{"compound": "zinc-blende gallium mononitride", "space_group": "F4̄3m", "observed": "GaN (wurtzite, P63mc): bulk modulus = 187 GPa (high-pressure X-ray diffraction)", "method": "DFT (LDA)", "compression modulus [GPa]": 214}
{"compound": "VTa2NbO8", "space_group": "Cmmm", "system": "-1% biaxial strain in the (010) plane", "method": "rSCAN", "DOS near E_F (about ±0.4 eV) [states/eV per atom]": 0.349, "electron spin polarization in an energy window around E_F [%]": 41.95, "maximum spin magnetic moment on a single atom [Bohr magnetons]": 2.179}
{"compound": "BePr₃PS₄", "space_group": "P4̄3m", "method": "DFT (PBEsol)", "density of states at the Fermi level [states/eV per atom]": 2.697, "electron spin polarization in an energy window around E_F [%]": 100, "maximum spin magnetic moment on a single atom [Bohr magnetons]": 1.917}
{"compound": "ordered W₀.₇₅Mo₀.₂₅Te₂", "space_group": "P6̄m2", "system": "-3% biaxial strain parallel to (0001)", "method": "rev-vdW-DF2", "cell volume per atom [Å³/atom]": 24.3}
{"compound": "NbMn2Al", "space_group": "Fm-3m", "method": "DFT (r2SCAN)", "magnetic moment per atom [Bohr magnetons per atom]": 1.06}
{"compound": "ScB2N3", "space_group": "C2/m", "system": "on the lattice of AlB2N3", "method": "DFT (LDA)", "remark": "doubtful: the cells may differ in a second way, such as a distortion that only some of them made, so their differences needn't come from the stated change", "reciprocal of the direction-averaged inverse hole effective mass [mₑ]": 2.014}
{"compound": "ordered Sn₀.₅Si₀.₅O₂", "space_group": "Cmmm", "system": "-0.5% biaxial strain parallel to (010)", "method": "DFT (PBEsol)", "cell volume per atom [Å³/atom]": 9.9}
{"compound": "BaAl₂ZrO₆", "space_group": "P4/mmm", "method": "rigid-ion Morse (force field)", "remark": "without LO-TO splitting", "maximum zone-center phonon frequency (no LO-TO splitting) [1/cm]": 883}
{"compound": "hcp Cu", "space_group": "P63/mmc", "system": "at 9 GPa", "observed": "Cu (Fm-3m) at ambient pressure: volume = 11.60 Å³/atom (diffraction)", "method": "ADP (force field)", "cell volume per atom [Å³/atom]": 11.1}
{"compound": "Mg₃Cd₂Zn₃Se₈", "space_group": "Cmm2", "method": "PET-OMat-S (machine-learned potential)", "remark": "without LO-TO splitting", "maximum zone-center phonon frequency (no LO-TO splitting) [1/cm]": 309}
{"compound": "Ga2AlBSb4", "space_group": "Cm", "method": "MACE-MPA-0 (machine-learned potential)", "Debye temperature from elastic wave velocities [K]": 244.7}
{"compound": "CuPt₂O₃", "space_group": "I4/mmm", "method": "DFT (PBEsol)", "remark": "doubtful: it includes the strain energy of another functional's geometry", "formation energy from the elements [eV atom⁻¹]": 0.01}
{"compound": "ordered AlP₀.₅As₀.₅", "space_group": "R3m", "method": "PBE+D3(BJ)", "reciprocal of the direction-averaged inverse hole effective mass [mₑ]": 0.287, "shear modulus (VRH average) [GPa]": 45.09, "aggregate Young's modulus Y (VRH) [GPa]": 113.7, "elastic modulus C11 [GPa]": 148.4, "elastic modulus C12 [GPa]": 49.62}
{"compound": "titanium(IV) oxide (TiO₂)", "space_group": "P4₂/mnm", "system": "at the lattice parameters of SnO₂", "observed": "unstrained TiO2 (rutile, P42/mnm): highest zone-centre phonon = 826 cm⁻¹ (single crystal, B2g mode)", "method": "DFT (PBE)", "remark": "without LO-TO splitting", "maximum zone-center phonon frequency (no LO-TO splitting) [1/cm]": 602}
{"compound": "ZnSiPAs", "space_group": "R3m", "system": "-2% biaxial strain parallel to (0001)", "method": "DFT (PBE)", "cell volume per atom [Å³/atom]": 20.4}
{"compound": "AgBiSe2", "space_group": "P3m1", "observed": "AgBiSe2 (P-3m1): formation enthalpy = -94.1 kJ/mol (298 K, EMF)", "method": "MACE-MPA-0 (machine-learned potential)", "formation energy from the elements [eV atom⁻¹]": -0.16}